Simulation summary

Compound & Symmetry & System & Functional & Remark & Result & measured \\
\hline
Ga₈Se₅S₃ & P3m1 & (0001) plane strained biaxially by +1% & PBE+D3(BJ) & - & energy relative to the unstrained cell 1.689 meV/atom; mean in-plane stress, positive in tension 1.135 GPa & - \\
Bi2InGaO6 & P-6m2 & at 3 GPa & PBE0@PBE & - & calculated smallest direct gap 3.851 eV & - \\
Sn₃Ge₃N₈ & Pm & (001) plane strained biaxially by +2.25% & PET-OMAD-S (machine-learned potential) & - & energy relative to the unstrained cell 7.988 meV/atom; mean in-plane stress, positive in tension 3.876 GPa & - \\
titanium(IV) oxide & P4₂/mnm & at the lattice parameters of SnO₂ & DFT-PBEsol & - & calculated smallest direct gap 1.575 eV & unstrained TiO2 (rutile, P42/mnm): smallest direct gap 3.2 eV \\
AlIn₂Ga₃As₆ & P31m & shear strain of +1.5% between the [112̄0] and [0001] directions & CHGNet 0.3.0+D3(BJ) (machine-learned potential) & - & energy relative to the unstrained cell 0.024 meV/atom; shear stress 0.070 GPa & - \\
IrPtAgAl & P4mm & - & DFT-PBE & - & bulk modulus 162 GPa & - \\
In3GaSe3S & - & sheet, -1.5% biaxial strain in its plane & MS2 & - & electron effective mass 0.25 electron masses & - \\
tantalum(IV) carbide & P6₃/mmc & - & DFT-PBE & - & density of states within about 0.2 eV of the Fermi level 0.417 states/eV per atom; mean Fermi velocity 6.534 10⁵ m/s & - \\
BaMnGe & P4/nmm & - & DFT-PBE & - & magnetic moment 0.00 μB per atom & - \\
AuAg₂Bi₂ & Cmce & - & DFT-PBE & - & density of states within about 0.2 eV of the Fermi level 0.432 states/eV per atom & - \\
Cd₃STe₂ & P3̄m1 & - & PET-OMAD-S (machine-learned potential) & - & formation energy -0.32 eV per atom & - \\
SnSi₃ & P4̄m2 & +2.25% uniaxial strain parallel to [110] & GW (G0W0 from PBE) & - & calculated band gap 0.57 eV & - \\
SnSi₄C₅ & P3m1 & - & PW91 & - & electron effective mass 0.33 electron masses & - \\
strontium titanium oxide & P4mm & - & HSEsol & - & calculated smallest direct gap 3.675 eV & SrTiO3 (perovskite, Pm-3m): smallest direct gap 3.75 eV (ellipsometry) \\
RuRhBr₆ & P3̄1m & - & PBE+D3(BJ) & doubtful & density of states within about 0.2 eV of the Fermi level 0.475 states/eV per atom; spin polarisation near the Fermi level -84.43 % & - \\
Y₆ZnGaC₂ & Fm3̄m & - & DFT-PBEsol & doubtful: differences from other cells or methods may come from unequal k-meshes, smearings or other settings & bulk modulus 79 GPa & - \\
Cd₂ZnF₆ & P3̄m1 & - & DFT-PBEsol & - & lowest optical phonon at the zone centre (negative if imaginary) 43.59 cm⁻¹; mean electronic relative permittivity 2.900; long-wavelength refractive index (mean over directions) 1.703; birefringence (extraordinary less ordinary index) 0.007 & - \\
BeZnSeTe & P3m1 & - & DFT-PBE & - & electron effective mass 0.15 electron masses & - \\
ZrTi₅C₂N₂ & C2 & - & DFT (r2SCAN) & - & volume 12.2 Å³ per atom & - \\
Zr3Ti3C4 & P3m1 & - & DFT-PBE & doubtful: it includes the strain energy of another functional's geometry & formation energy -0.71 eV per atom & - \\
Sr2HfPbO6 & Fm-3m & at 5 GPa & DFT-PBE & - & calculated smallest direct gap 2.778 eV & - \\
GeSi₂O₆ & C222 & (001) plane strained biaxially by +2.4%, remaining dimensions unchanged & DFT-PBEsol & - & mean distance to the nearest neighbour 1.647 Å; shortest distance from Si to its first shell of neighbours 1.634 Å; longest distance from Si to its first shell of neighbours 1.635 Å & - \\
HfPtSn & F4̄3m & at the lattice parameters of TiPtSn & PBE0 & - & calculated smallest direct gap 3.237 eV & - \\
FeI₃O₉ & P6₃ & - & optB88-vdW & not the ground state; doubtful & largest spin moment on one atom 3.920 μB & ordered moment 4.08 μB (for Fe, 1.6 K, neutron powder diffraction) \\